First-principles data

Ir4Cd(10-11) (R-3m), 7.1 Å thick layer; r2SCAN; work function φ: 4.8 eV
CsY, (10-10) film, about 8 Å thick; PBEsol; work function φ: 2.3 eV
omega-Zr(0001) (P6/mmm), 11.4 Å thick layer; AM05; work function φ: 2.6 eV; vs experiment: Zr (α, P63/mmc): work function 4.05 eV
NaBi, (110)-oriented film, film thickness ~14 Å, {100}-oriented with respect to the parent cubic axes, Li in place of the outermost Na; LDA; work function φ: 3.9 eV
MgIn5(10-10) (P-62m), 15.1 Å thick layer; r2SCAN; work function φ: 4.0 eV
SrCu2O3(100) (Pmmn), 6.0 Å thick layer; PBE; work function φ: 4.0 eV
CoCuAl2 (P4/mmm), (110) surface, 4.0 Å film; LDA (remark: doubtful); work function φ: 4.7 eV
Ca2Au2Pb(100) (P4/mbm), 3.9 Å thick layer; PBE+D3; work function φ: 3.3 eV
L10 AuCu (P4/mmm), (110) surface, 16.0 Å film; PBEsol; work function φ: 5.0 eV
Ni2Cu3 (Immm), (001) surface, 12.4 Å film; PBEsol; work function φ: 4.8 eV
Ru2Sb2TeS(001) (P2_1), 12.0 Å thick layer; PBE; work function φ: 4.0 eV
CaFe2PAs(100) (I4mm), 7.8 Å thick layer; PBE (remark: doubtful); work function φ: 4.2 eV
YCBr (C2/m), two-dimensional crystal, 1-layer; optB86b-vdW; work function φ: 4.7 eV
Ni2Cu3Al5(010) (Cm), 6.0 Å thick layer; PBEsol; work function φ: 4.8 eV
PtNiSi2(100) (Pmn2_1), 10.6 Å thick layer; PBEsol; work function φ: 5.0 eV
Pt2GeSi(100) (Pmma), 7.4 Å thick layer; vdW-DF (remark: doubtful); work function φ: 4.9 eV
AuInSn(0001) (R-3m), 15.3 Å thick layer; PBE+D3(BJ); work function φ: 4.1 eV
MgSb2(010) (P2_1/m), 10.1 Å thick layer; PBE; work function φ: 3.8 eV
fluorite-type CoSi2 (Fm-3m), (110) surface, 11.3 Å film; PBE; work function φ: 4.9 eV; vs experiment: CoSi2 (Fm-3m): work function 4.4 eV (approximate mid-value of reported values)
NbCd3(111) (Pm-3m), 9.8 Å thick layer; r2SCAN; work function φ: 4.1 eV
CdSnAs2(11-20) (R-3m), 8.0 Å thick layer; LDA; work function φ: 4.8 eV
NbSe2 (P63/mmc), sheet, 1 layer; PBE+D3(BJ); work function φ: 5.5 eV; vs experiment: NbSe2 (P63/mmc): work function 5.9 eV
Li3Ga2(0001) (R-3m), 9.2 Å thick layer; r2SCAN; work function φ: 4.3 eV
Nb2W2MoS10, Sb(S) (site 4 of 5) in a sheet, 1/20 substitution; r2SCAN (remark: doubtful); work function φ: 5.7 eV
TiGeSi(010) (Fdd2), 8.6 Å thick layer; PBE; work function φ: 3.7 eV
NiSi2P3, (010)-oriented film, around 11 Å in thickness, indices relative to the ordered structure's axes, outermost P exchanged for As; PBEsol; work function φ: 5.2 eV
HfZr2N3(10-10) (P-3m1), 11.1 Å thick layer; LDA; work function φ: 3.6 eV
TiTaRu2(110) (P4/mmm), 6.6 Å thick layer; PBE; work function φ: 4.6 eV
Cu3Al2 (C2/m), (001) surface, 15.5 Å film; PBEsol; work function φ: 4.5 eV
marcasite-type FeSe2(100) (Pnnm), 7.0 Å thick layer; PBE (remark: doubtful); work function φ: 4.5 eV
AuPdSn2 (P-3m1), (11-20) surface, 4.2 Å film; PBE; work function φ: 4.3 eV
Ni2GaAs (Pmn21), (010) surface, 10.9 Å film; PBE; work function φ: 4.2 eV